Computed values

ordered Ga1.5Al0.5O3 (Cm), +1.2% uniaxial strain along [100]
functional: CHGNet 0.3.0 (machine-learned potential)
volume: 10.6 Å³/atom

Mn4Bi3As (P-6m2)
functional: MACE-MPA-0 (machine-learned potential)
volume: 21.5 Å³/atom

InMnO3 (P6_3/mmc)
functional: PET-OMat-S (machine-learned potential)
remark: not the ground state
volume: 12.2 Å³/atom

In2GaAlSb4 (R3m), -1.5% uniaxial strain along [11-20]
functional: r²SCAN
volume: 31.9 Å³/atom

ordered PdGe0.5Si0.5 (P2_1), +1.5% biaxial strain in the (100) plane
functional: PBEsol
volume: 15.1 Å³/atom

Hf2ZrNb3N6 (P3m1), -1% biaxial strain in the (0001) plane
functional: LDA
volume: 10.7 Å³/atom

Pd2AuAg (C2/m), at 10 GPa
functional: PET-OMat-S (machine-learned potential)
volume: 15.5 Å³/atom

InBiS2 (P-6m2), at 6 GPa
functional: PET-OMat-S (machine-learned potential)
volume: 25.2 Å³/atom

ordered Sc0.6In0.4N (R-3m)
functional: PET-OMAD-S+D3(BJ) (machine-learned potential)
volume: 11.4 Å³/atom

InTaAs2Cl2 (Pm), +1.6% biaxial strain in the (001) plane
functional: optB88-vdW
volume: 27.0 Å³/atom

HfZrO4 (P-4m2)
functional: r²SCAN
volume: 11.1 Å³/atom

Ta2CrSi6 (C222)
functional: WC
volume: 13.6 Å³/atom

Y2PICl2 (Pmmm)
functional: PET-MAD-S 1.6 (machine-learned potential)
volume: 29.3 Å³/atom

Sr2PbNbO6 (P4/mmm)
functional: SevenNet-0 (machine-learned potential)
volume: 15.2 Å³/atom

ordered MgSn0.5Si0.5O3 (R3)
functional: PBEsol+D3(BJ)
volume: 9.8 Å³/atom

NiPd (P-3m1), -2.25% uniaxial strain along [1-100]
functional: PBE
volume: 13.3 Å³/atom

VTiNbO6 (Cm)
functional: PBE
volume: 11.7 Å³/atom

Rb5CuSe3 (P-62m), +2% biaxial strain in the (11-20) plane
functional: PBE
volume: 42.4 Å³/atom

silver (Ag) (R-3m), at 4 GPa
functional: EAM (force field)
volume: 16.4 Å³/atom
lab value: Ag (Fm-3m) at ambient pressure: volume 16.87 Å³/atom (diffraction)

In5P3As2 (R3m), +0.5% uniaxial strain along [0001]
functional: GFN1-xTB (tight binding)
volume: 27.2 Å³/atom

chalcopyrite MgSiN2 (I-42d)
functional: PET-OMAD-S+D3(BJ) (machine-learned potential)
volume: 10.4 Å³/atom

Zr5FeAs3 (P6_3/mcm)
functional: PBE
volume: 18.4 Å³/atom

vanadium dioxide(R), +1% uniaxial strain along [001]
functional: PBEsol
volume: 9.8 Å³/atom
lab value: unstrained VO2 (P42/mnm): volume 9.77 Å³/atom (diffraction)

Na2Ti2Sb2O (I4/mmm), +1.2% biaxial strain in the (001) plane
functional: MACE-MPA-0 (machine-learned potential)
volume: 20.7 Å³/atom
lab value: unstrained Na2Ti2Sb2O (I4/mmm): volume 20.40 Å³/atom (diffraction)

ThIn4C4 (I4/m)
functional: r²SCAN
volume: 16.4 Å³/atom

TaSiC2 (P3m1)
functional: PBEsol
volume: 12.2 Å³/atom

fluorite-type nickel disilicide
functional: PBE
volume: 13.5 Å³/atom
lab value: volume 13.17 Å³/atom (diffraction)

ordered K0.5Rb0.5CoF3 (Fm-3m)
functional: PBE
volume: 14.1 Å³/atom

Ba3Pb2O7 (I4/mmm)
functional: PET-OMat-S (machine-learned potential)
volume: 17.6 Å³/atom

Ti3MoS8 (P-6m2)
functional: GFN1-xTB (tight binding)
remark: doubtful: it relaxed to a cell whose proportions differ from the given one's by over 8%
volume: 17.3 Å³/atom

Fe3Co (R-3m)
functional: MEAM (force field)
volume: 11.6 Å³/atom

NiAs-type PtSn (P63/mmc)
functional: revTPSS
volume: 19.9 Å³/atom
lab value: volume 19.78 Å³/atom (diffraction)